HSE06 predicts that InAl2P3 (P3m1) (at 8 GPa) has a calculated bandgap energy of 1.74 eV.

HSEsol predicts that normal spinel manganese gallium oxide has a calculated bandgap energy of 3.04 eV.

PBEsol predicts that yttrium cobalt bromide (Y₆CoBr₁₀) (P1̄, No. 2) (remark: doubtful: the gap is so narrow that the bands may be crossed or inverted) has a calculated bandgap energy of 0.05 eV.

PBEsol predicts that baddeleyite titania (-0.8% biaxial strain in the (001) plane) has a calculated bandgap energy of 2.19 eV. Experimentally, unstrained TiO2 (phase not stated) has a band gap of 3.2 eV.

PBE gives TiPd6Ge3Si3 (P3m1) (remark: not the ground state) a calculated bandgap energy of 0.00 eV.

HSE06 gives alpha-copper indium selenide (at 1 GPa) a calculated bandgap energy of 0.66 eV. In experiments on CuInSe2 (chalcopyrite, I-42d) at ambient pressure, the band gap is 1.04 eV (300 K).

PBEsol predicts that ordered Hf₀.₅Ti₀.₅O₂ (I4̄m2, No. 119) (-1% uniaxial strain along [001]) has a calculated bandgap energy of 2.21 eV. When Hf0.5Ti0.5O2 (orthorhombic, Pbcn) is measured, the optical gap is 3.42 eV (film, annealed, indirect allowed transition, XPS Hf:Ti 0.38:0.62, optical absorption).

PBE0 gives Al₄P₂BiSb (Pmm2, No. 25) (-2.4% uniaxial strain along [010]) a calculated bandgap energy of 1.29 eV.

GW (G0W0 from PBE) gives titanium orthosilicate (TiSiO₄) (P6̄m2, No. 187) (+3% uniaxial strain along [1-100]) a calculated bandgap energy of 7.08 eV.

LAK predicts that strontium gallium aluminum germanide (Sr₂GaAl₂Ge) (Pmm2, No. 25) (+1.5% biaxial strain in the (100) plane) has a calculated bandgap energy of 0.00 eV.

r2SCAN gives ruthenium monosilicide (RuSi) (F4̄3m, No. 216) a calculated bandgap energy of 0.37 eV. Measurements on RuSi (P213) find a band gap of 0.31 eV (activated resistivity).

LDA predicts that Pt2Mo-type VNi₂ (Immm, No. 71) (-2% uniaxial strain along [010]) has a calculated bandgap energy of 0.00 eV.